DFT results

HSE run on PbSe, two-dimensional structure, two monolayers stacked with a 180° twist, lead above lead finished: calculated band gap = 0.70 eV
LDA run on PdRh [Pmmn], 2 + 2 superlattice finished: density of states within about 0.4 eV of the Fermi level = 1.521 states/eV per atom
GGA-PBE run on TaNbAsP [Pmn21], 2 + 2 superlattice finished: mean distance from Ta to its 6 nearest neighbours = 2.589 Å
LDA run on GeBiSbSe₄, two-dimensional structure (remark: doubtful) finished: ionization energy = 5.09 eV
WC run on TiSe₂, two-dimensional structure, two monolayers stacked with a 180° twist, selenium above selenium finished: ionization energy = 5.97 eV
GGA-PBEsol run on NiPdSi₂ [Pmmn, No. 59] finished: formation energy = -0.53 eV per atom
PET-OMat-S (machine-learned potential) run on SnCsClIBr [P4/mmm, No. 123], m/n superlattice, m = 1, n = 1 finished: volume = 42.3 Å³ per atom
LDA run on A15 AuNb₃ finished: volume = 17.2 Å³ per atom; vs experiment: volume 17.66 Å³/atom (diffraction)
PBEsol+D3 run on ordered In₀.₅Ga₀.₅S₀.₅Se₀.₅, two-dimensional structure, bilayer, 0° twist, Se atop S finished: ionization energy = 5.80 eV
PET-OMat-S (machine-learned potential) run on ordered NiSe₀.₅S₀.₅ [P3̄m1, No. 164], m/n superlattice, m = 4, n = 4 finished: volume = 14.4 Å³ per atom
LAK run on Cd2TeSe [C2/m] (remark: doubtful) finished: density of states within about 0.4 eV of the Fermi level = 0.104 states/eV per atom
MS2 run on GaInAlP₂As [Pmm2, No. 25], m/n superlattice, m = 1, n = 1 (remark: doubtful) finished: electron effective mass = 0.36 electron masses
PBE+D3(BJ) run on BiSbTe₃, two-dimensional structure, bilayer, one layer rotated by 180°, Te directly above Sb finished: lattice constant a = 4.297 Å, mean distance to the nearest neighbour = 3.054 Å, height between the outermost atoms = 17.77 Å, spacing of the two layers' centres = 10.28 Å
HSE06@PBE run on SiSSe, two-dimensional structure, two monolayers stacked with a 180° twist, selenium above selenium (remark: doubtful) finished: ionization energy = 6.37 eV
PBE+SOC run on face-centered cubic Ru finished: density of states within about 0.4 eV of the Fermi level = 1.121 states/eV per atom
r²SCAN run on ordered Mo₀.₅W₀.₅AlN₂ [P3m1, No. 156], m/n superlattice, m = 1, n = 1 finished: density of states within about 0.4 eV of the Fermi level = 0.576 states/eV per atom
GGA-PBEsol run on SnInAg₂ [P2/m, No. 10], m/n superlattice, m = 3, n = 3 finished: density of states within about 0.4 eV of the Fermi level = 0.322 states/eV per atom
revPBE run on ordered Al₂Sb₀.₅As₀.₅Bi [P4̄m2, No. 115], m/n superlattice, m = 1, n = 1 (remark: doubtful: it includes the strain energy of another functional's geometry) finished: formation energy = -0.10 eV per atom
SCAN run on Ni₃Nb [Pmmn, No. 59] finished: density of states within about 0.4 eV of the Fermi level = 0.614 states/eV per atom
GGA-PBE run on half-Heusler NiZrGe finished: electron effective mass = 0.68 electron masses
SevenNet-0 (machine-learned potential) run on CoNiTa4 [P4/mmm], 1 + 1 superlattice finished: shear modulus (Hill average) = 20.03 GPa, Young's modulus (Hill average) = 57.91 GPa
r²SCAN run on TaWMo2As2P2 [Pm], 1 + 1 superlattice finished: calculated band gap = 0.00 eV
RPBE+D3 run on CdInAlS4, sheet, two layers, parallel, S over a deeper S finished: calculated smallest direct gap = 1.019 eV
r2SCAN0+D4 run on LaAl₂SbO₆ [P4/mmm, No. 123], m/n superlattice, m = 1, n = 1 finished: calculated band gap = 4.89 eV
GGA-PBEsol run on rutile TiO₂ [P4₂/mnm, No. 136] finished: volume = 10.4 Å³ per atom; vs experiment: volume 10.41 Å³/atom (diffraction)
GGA-PBE run on ordered Hf₀.₂₅Ti₀.₂₅Zr₀.₅N [Cm, No. 8], m/n superlattice, m = 1, n = 1 finished: volume = 11.5 Å³ per atom
r2SCAN+D3(BJ) run on ordered Al₀.₅Ga₀.₅Sb [P4̄m2, No. 115] finished: calculated band gap = 0.65 eV
GGA-PBE run on MoTe2, sheet, two layers, parallel, Te over Te finished: electron affinity = 3.77 eV
optB88-vdW run on ordered Hf₀.₅Zr₀.₅STe₀.₅Se₀.₅ [P3m1, No. 156], m/n superlattice, m = 2, n = 2 finished: density of states within about 0.4 eV of the Fermi level = 0.172 states/eV per atom
r2SCAN+rVV10 run on PtSe2, sheet, two layers, parallel, Se over Se finished: binding energy of the two layers = 0.177 J/m²
r²SCAN run on WMoCSi [P3m1] finished: calculated band gap = 0.00 eV
GGA-PBE run on PbSiC2 [P63mc] finished: volume = 14.3 Å³ per atom